[PBEsol] AlBN2 [P3m1, trigonal], +1.5% (0001) biaxial strain: hole eff. mass (directional harmonic avg.) = 0.946 m0, E_strained − E_unstrained = 6.619 meV atom⁻¹, half-trace of the in-plane stress tensor (compression negative) = 8.427 GPa
[LDA] TiMo3Te8 [P-6m2, hexagonal]: mean density of states in a window of roughly ±0.4 eV centred on EF = 0.297 states/eV per atom
[PBEsol] Si3C2Ge [Imm2, orthorhombic]: a = 3.204 angstrom, b-axis lattice constant = 10.16 angstrom, c = 4.832 angstrom, ρ_calc = 3.817 g/cc, nearest-neighbor distance averaged over all atoms = 1.988 angstrom
[PBEsol] tetragonal BaNi2As2 [I4/mmm, tetragonal]: V/N = 19.2 Å³/atom
[MACE-MPA-0 (machine-learned potential)] HfGeO4 [I41md], on the lattice of HfSnO4 (remark: without LO-TO splitting): ω_max(Γ) = 669 cm^-1
[PBE] Ho3Co2Si7 [Amm2]: formation energy = -0.67 eV/atom
[PBE+D3(BJ)] Ca2SrSnF8 [P4mm, tetragonal]: electron effective mass = 1.30 m0
[MACE-MPA-0 (machine-learned potential)] Heusler LaAg2In, +0.75% (110) biaxial strain: V/N = 24.2 Å³/atom [measured: unstrained LaAg2In (Fm-3m): volume 22.90 Å³/atom (diffraction)]
[PET-MAD-S 1.6 (machine-learned potential)] CdMgTe2 [P3m1, trigonal]: V/N = 34.5 Å³/atom
[PBEsol] Mg3Zn5O8 [Cm], -0.5% uniaxial strain along [100]: V/N = 11.8 Å³/atom
[PBE] BN [P-6m2, hexagonal]: mean density of states in a window of roughly ±0.2 eV centred on EF = 0.219 states/eV per atom, average vF = 8.685 10⁵ m/s
[LDA] Sn2SSe [Pmc21]: V/N = 24.1 Å³/atom